GGA-PBE gives rock-salt InAs [Fm-3m] a bulk modulus B<sub>0</sub> of 62 GPa. Experiment gives it a bulk modulus of 40.6 GPa (rock-salt, high-pressure phase, extrapolated to zero pressure, EDXD).
DFT-LDA gives BaHfFe2Si2 [P4mm] (-0.8% biaxial strain in the (100) plane) a calculated bandgap energy of 0.00 eV.
GGA-PBEsol predicts that orthorhombic ordered Ta<sub>0.5</sub>Nb<sub>0.5</sub>O<sub>2</sub> [Cmmm, No. 65] (at 2.5 GPa) has a volume per atom of 11.6 Å³/atom.
GGA-PBEsol gives La2Co2O3Se2 [I4/mmm] (no spin) (remark: doubtful) an average DOS within approximately ±0.2 eV of the Fermi level of 0.568 states/eV per atom and an E − E(FM start) of -24.11 meV per Co atom.
PET-OMAD-S (machine-learned potential) gives trigonal TaWHfC<sub>3</sub> [P3m1, No. 156] a lowest Γ-point phonon frequency excluding acoustic modes (imaginary reported as negative) of 98.96 cm⁻¹.
PET-OMat-S (machine-learned potential) predicts that cubic Ni<sub>2</sub>CoRu [F-43m, No. 216] (remark: without LO-TO splitting) has a highest optical phonon frequency at Γ of 238 cm⁻¹.
GGA-PBEsol predicts that trigonal ordered Ge<sub>0.25</sub>Si<sub>0.75</sub>O<sub>2</sub> [P3, No. 143] (ε<sub>biax</sub> = +2.4% in the (0001) plane) has an a of 5.205 Å, a c-axis lattice parameter of 8.705 Å, a density of 2.317 g/cm^3, a mean nearest-neighbour distance of 1.626 Å, a minimum first-shell distance around Ge of 1.719 Å and a maximum distance from Ge to its first-shell neighbors of 1.738 Å.
PBE+D3(BJ) gives monoclinic CrMoO<sub>6</sub> [Pm, No. 6] (remark: doubtful) a harmonic mean of the directional hole effective masses of 2.185 m_0.
PBE+D3(BJ) gives trigonal ordered W<sub>0.5</sub>Mo<sub>0.5</sub>Se<sub>1.5</sub>Te<sub>0.5</sub> [P3m1, No. 156] (-2.25% uniaxial deformation along [1-100]) a lowest Γ-point phonon frequency excluding acoustic modes (imaginary reported as negative) of 29.41 cm⁻¹.
GGA-PBEsol predicts that hcp elemental iron [P6<sub>3</sub>/mmc, No. 194] (-3% uniaxial deformation along [11-20]) (remark: doubtful) has an average DOS within approximately ±0.2 eV of the Fermi level of 1.236 states/eV per atom and a mean magnitude of the group velocity on the Fermi surface of 3.688 10⁵ m/s.
r²SCAN+D3(BJ) gives orthorhombic ordered Hf<sub>0.5</sub>Zr<sub>0.25</sub>Ti<sub>0.25</sub>O<sub>2</sub> [C222, No. 21] a conduction-band effective mass of 0.95 m_0.
PET-MAD-S 1.6 (machine-learned potential) gives monoclinic ordered Mg<sub>0.25</sub>Zn<sub>0.75</sub>O [Cm, No. 8] (sheared by +5.4% between the [010] and [100] axes) a strain energy of 4.436 meV per atom and a shear stress τ of 2.244 GPa.
HSE gives monoclinic ordered Ge<sub>1.5</sub>Si<sub>1.5</sub>N<sub>4</sub> [Cc, No. 9] a calculated bandgap energy of 4.60 eV.
GGA-PBEsol gives nickel a second-order elastic constant C<sub>44</sub> of 149.4 GPa, a maximum spin magnetic moment on a single atom of 0.624 Bohr magnetons, a speed of sound (shear waves, polycrystal) of 3.401 km s⁻¹ and a Debye characteristic temperature from elastic data of 518.4 K. In the lab, it shows a C44 of 125 GPa (single crystal, 300 K), an ordered moment of 0.6 μB (for Ni, reduced to saturation at 0 K), a transverse speed of sound of 3080 m/s (fcc) and a Debye temperature of 375 K (fcc).
PET-OMat-S (machine-learned potential) gives monoclinic NiCdTe<sub>2</sub> [Cm, No. 8] a volume per atom of 28.8 Å³/atom.
PBE+U predicts that tetragonal CrCa<sub>3</sub>O<sub>4</sub>F [I4/mcm, No. 140] has a maximum spin magnetic moment on a single atom of 2.800 Bohr magnetons.